compound, space group, system, lab value, method, remark, result
ThNH, "P42/mmc, No. 131", -, -, r2SCAN+rVV10, -, E_form -1.4 eV/atom
"Ge: germanium with 2 N and 1 Si added, in charge state +2, structure 273360", -, -, -, our DFT code (PBEsol), -, relative energy (starting structure = 0) -0.92 eV
B2AsP, "R3m, No. 160", -, -, hybrid DFT (HSE06), -, calculated direct band gap 3.76 eV
Hg2PdCl7, P-1, -, -, r2SCAN+rVV10, -, E_form -0.7 eV/atom
CsYHgSe3, "Cmcm, No. 63", -, "band gap 2.54 eV (orthorhombic, single crystal, (001) face, measured on (001) crystal face)", hybrid DFT (HSE06), -, calculated bandgap 2.4 eV
NaLiTe, Pnma, -, -, hybrid DFT (HSE06), -, calculated bandgap 3.2 eV
LaYTe3, Fddd, (100) surface, -, r2SCAN+rVV10, -, ionization energy 5.0 eV
H–Si(O)–NH–Si(O)–F dimers at −1% strain, -, -, -, "Quantum ESPRESSO (PBE, equivalent core)", -, N 1s CLS -0.10 eV
CaHPO4 (dicalcium phosphate), "P-1, No. 2", -, -, "a hybrid's calculation of manganese's light (HSE06 ΔSCF on r2SCAN+U's structure, scaled to measurement)", -, Mn²⁺ emission energy 1.79 eV
AgI (silver iodide), "F-43m, No. 216", -, band gap 2.8 eV (zincblende), DFT (r2SCAN), -, calculated bandgap 1.8 eV
"Si with 5% Ge, doped with 10^15.4 cm⁻³ Zn, grown at 700 °C with 10^0 bar of hydrogen", -, -, -, our DFT code (r2SCAN), an upper limit, common logarithm of the compensating charge per cubic centimetre 12
Cs3Sc2I9, "P63/mmc, No. 194", -, -, r2SCAN+rVV10, -, E_form -1.6 eV/atom